{"formula": "monoclinic HfO2", "sg": "P2_1/c, #14", "xc": "r2SCAN meta-GGA", "remark": "doubtful: it includes the strain energy of another functional's geometry", "enthalpy of formation [eV/atom]": -3.9, "lab value": "formation enthalpy -1113 kJ/mol (monoclinic, 298 K)"}
{"formula": "InSb", "sg": "Imm2", "xc": "SevenNet-0 (machine-learned potential)", "enthalpy of formation [eV/atom]": 0.0, "lab value": "InSb (F-43m): formation enthalpy -30.5 kJ/mol, or -0.158 eV/atom (298.15 K)"}
{"formula": "NaZnSb", "sg": "P4/nmm", "case": "(100) surface, 6.7 Å film", "xc": "DFT (PBE)", "ionization potential [eV]": 3.6}
{"formula": "WMoS2Te2", "sg": "Pm", "case": "sheet, 1 layer", "xc": "PBE+D3(BJ)", "work function [eV]": 4.8}
{"formula": "Bi2GaIn", "sg": "P-4m2, #115", "case": "(001) face, 14.2 Å thin film", "xc": "DFT (PBEsol)", "remark": "doubtful: the k-mesh, or the interpolation on it, may be too coarse", "average DOS within approximately ±0.2 eV of the Fermi level [states/eV per atom]": 0.310}
{"formula": "B2NbO8Ta", "sg": "I-4m2, #119", "case": "neutral antisite Ta on the B sublattice (Ta_B) (site 2 of 2), 48-atom simulation cell", "xc": "DFT (PBE)", "mean outward NN displacement Δr around the defect [angstrom]": 0.318, "largest displacement of a host atom [angstrom]": 0.329}
{"formula": "Cr2Ta", "sg": "P6_3/mmc, #194", "case": "neutral H interstitial (H_i), in the tantalum-rich limit, using a cell of 36 atoms", "xc": "DFT (PBEsol)", "ΔEf [eV]": 0.1}
{"formula": "Al2BrP", "case": "2D slab", "xc": "DFT (PBEsol)", "E_vac − E_CBM [eV]": 4.3}
{"formula": "bcc In", "xc": "MACE-MPA-0 (machine-learned potential)", "average volume per atom [Å3/atom]": 27, "lab value": "In (I4/mmm): volume 26.02 Å³/atom (diffraction)"}
{"formula": "Al4In2Ga2Te3Se5", "sg": "Pm", "xc": "PBE+D3(BJ)", "effective mass of electrons [mₑ]": 0.17}
{"formula": "Cl2Zn", "sg": "Pna2_1, #33", "case": "(100) face, 9.6 Å thin film", "xc": "DFT (PBE)", "E_vac − E_CBM [eV]": 3.9}
{"formula": "AsGaInSb", "sg": "Pmm2, #25", "case": "neutral antisite Sb on the In sublattice (Sb_In), 32-atom simulation cell", "xc": "DFT (PBEsol)", "mean outward NN displacement Δr around the defect [angstrom]": 0.109, "largest displacement of a host atom [angstrom]": 0.189}